First-principles data

formula; space group; case; method; remark; result; measured
(100)-oriented ordered GaP0.5As0.5 surface; C2/m, no. 12; 19.7-Å-thick slab; PBEsol+D3; -; CBM depth below vacuum 4.5 eV; -
ordered In0.5Ga0.5As; -; (100) surface slab, approximately 12 Å in thickness, {11-20}-oriented in the parent hexagonal frame, nitrogen in place of the outermost arsenic; GGA-PBEsol; -; valence band maximum below the vacuum level 4.9 eV; -
β-Si3N4; P63/m; (0001) surface, 7.3 Å film; HSE; -; CBM depth below vacuum 3.3 eV; Si3N4 (amorphous): electron affinity = 2.1 eV
ordered SrSe0.75S0.25; Pm-3m, no. 221; -; GGA-PBE; -; "m_h* (harmonic average over directions) 0.447 mₑ; G_H 28.34 GPa; polycrystalline Young's modulus (Hill) 69.70 GPa; maximum zone-centre vibrational frequency of the computational cell 158.2 cm⁻¹; formation energy referenced to the Fm-3m phases of SrS and SrSe 10.37 meV atom⁻¹; VRH Poisson's ratio 0.230"; -
epsilon-Cu3Sn; Pmmn, no. 59; Sn-site Bi, 25% Bi-doped; DFT-LDA; -; density of electronic states g(E) within roughly 0.4 eV on either side of the Fermi level 0.255 states/eV per atom; -
MnFe3N; R-3m, no. 166; -; GGA-PBEsol; -; "length of lattice vector a 5.304 Å; c-axis lattice parameter 6.478 Å; ρ 7.463 g/cc; mean NN distance 2.028 Å; avg. distance from Mn to its 12 NNs 2.650 Å"; -
Ta3MoSe8; P1, no. 1; neutral Ta vacancy (site 1 of 3), 24 atoms per supercell; optB88-vdW; -; density of electronic states g(E) within roughly 0.4 eV on either side of the Fermi level 0.493 states/eV per atom; -
SiO2; Pna21; (010) surface, 14.1 Å film; GGA-PBE; doubtful: it includes the strain energy of another functional's geometry; surface formation energy 1.9 J/m2; SiO2 (phase not stated): mean surface energy = 0.287 J/m² (surface free energy in vacuo)
Li6LaYBi4; P2/m; Se substituting for Bi (next to 2 La, 7 Li and 1 Y), 1 in 8; rSCAN; doubtful: it includes the strain energy of another functional's geometry; energy of substitution -1.2 eV; -
Zr3C2N; P6_322, no. 182; -; GGA-PBEsol; -; atomic volume 12 A^3/atom; -
ordered Mg0.2Cd0.8Te; I-4m2, no. 119; Te-site Sb (site 2 of 3), 10% Sb-doped; GGA-PBEsol; -; "length of lattice vector a 4.529 Å; c-axis lattice parameter 33.08 Å; mean dopant–neighbour distance over the 4 closest atoms 2.769 Å; per-atom volume change ΔV/V_0 -0.372 %"; -
(010)-oriented MnP-type PtSi surface; -; 9.1-Å-thick slab; AM05; -; computed energy band gap 0.0 eV; bulk PtSi (B31, Pnma): band gap = 0 eV (a metal, no gap)
(100)-oriented PbSnS2 surface; C2/m, no. 12; 8.2-Å-thick slab; GGA-PBEsol; -; valence band maximum below the vacuum level 4.5 eV; -
(110)-oriented LiSc2Pt surface; Fm-3m, no. 225; 6.9-Å-thick slab; r²SCAN; -; computed energy band gap 0.0 eV; -
rhombohedral GeSe; R3m; sheet, 2 layers; DFT-LDA; doubtful; CBM depth below vacuum 3.9 eV; GeSe (Pnma): electron affinity = 4.27 eV (ionisation energy less the band gap)
Ta3Mo2C5; C2/m; Zr substituting for Ta (site 1 of 2), 1 in 9; GGA-PBEsol; -; energy of substitution -0.8 eV; -